BaCaNi [P2_1/m] | PBEsol | lowest zone-centre optic mode frequency (negative when imaginary): 50.69 cm⁻¹
Zr2P2O [C2/m], -2% biaxial strain in the (100) plane | r²SCAN (remark: without LO-TO splitting) | maximum zone-center phonon frequency (no LO-TO splitting): 599 cm⁻¹
rock-salt MgSe [Fm-3m], +2.4% uniaxial strain along [001] | PBEsol+D3 | calculated lowest direct bandgap: 2.439 eV; vs measured: unstrained MgSe (zinc blende, F-43m): band gap = 4.05 eV (300 K)
Lu2SiS [R-3m], on the lattice of Sc2SiS | HSE06 | calculated band gap Eg: 0.00 eV
Ru2RhAl3 [P4/mmm] | r²SCAN (remark: without LO-TO splitting) | maximum zone-center phonon frequency (no LO-TO splitting): 375 cm⁻¹
Ti4AlO2S [P-6m2] | PBEsol (remark: without LO-TO splitting) | maximum zone-center phonon frequency (no LO-TO splitting): 472 cm⁻¹
MgSc2C [R-3m], on the lattice of MgSc2O | r²SCAN | DOS within ~0.2 eV of EF: 0.646 states/eV per atom | mean magnitude of the group velocity on the Fermi surface: 2.577 10⁵ m/s | free-carrier plasma energy averaged over all directions: 2.947 eV | in-plane Drude plasma frequency: 3.521 eV | ωp ∥ c: 1.126 eV | mean ρ0 × λ over crystal directions: 19.50 10⁻¹⁶ Ω m²
LiZnPO4 [I-4], +0.5% uniaxial strain along [100] | MACE-MPA-0 (machine-learned potential) | V/N: 12.5 A^3/atom; vs measured: unstrained LiZnPO4 (Cc): volume = 11.97 Å³/atom (diffraction)
Ta3MnRh4 [I4/mmm] | r²SCAN | DOS within ~0.2 eV of EF: 0.690 states/eV per atom | spin polarization P close to the Fermi level: -9.98 % | max. atomic spin moment ms: 3.797 μB
AlB2 [P6/mmm], +2.4% uniaxial strain along [11-20] | SCAN | calculated band gap Eg: 0.00 eV
RbGdIn2I6 [R3] | PBEsol | B0: 11 GPa
Mn4Al3GaGe4 [I4mm] | PET-OMat-S (machine-learned potential) | V/N: 14.9 A^3/atom
Sc2GeC [R3m] | MACE-MPA-0 (machine-learned potential) | ΔEf: -0.64 eV/atom
ZnLi2SiS4 [Pmn2_1] | PBEsol | lowest zone-centre optic mode frequency (negative when imaginary): 72.10 cm⁻¹ | ⟨ε∞⟩: 4.780 | orientationally averaged refractive index in the long-wavelength limit: 2.186
AlB3P2As2 [P3m1], +2% biaxial strain in the (0001) plane, other dimensions held | PBEsol | lowest zone-centre optic mode frequency (negative when imaginary): 68.51 cm⁻¹
SrPdTe [F-43m] | rVV10 | ΔEf: -1.03 eV/atom
Gd6TeO12 [R-3] | PBEsol | elastic Debye temperature θD: 403.9 K
Ir2InPb [P4/mmm] | MS2 | calculated band gap Eg: 0.00 eV
Au5Ge [C2/m] | HISS (remark: doubtful: it relaxed to a cell whose proportions differ from the given one's by over 8%) | DOS within ~0.2 eV of EF: 0.249 states/eV per atom
Pb5ZnS5Te [Cm] | HSE06 | ΔEf: -0.56 eV/atom
HfTiIn [P4/nmm] | rev-vdW-DF2 | DOS within ~0.2 eV of EF: 0.960 states/eV per atom
CsBiTe2 [R3m] | PET-OMat-S+D3(BJ) (machine-learned potential) | V/N: 40.1 A^3/atom
RbKCsTiOF5 [Imm2] | r²SCAN (remark: without LO-TO splitting) | maximum zone-center phonon frequency (no LO-TO splitting): 855 cm⁻¹
K3HF2 [P-3m1] | PBEsol (remark: without LO-TO splitting) | maximum zone-center phonon frequency (no LO-TO splitting): 757 cm⁻¹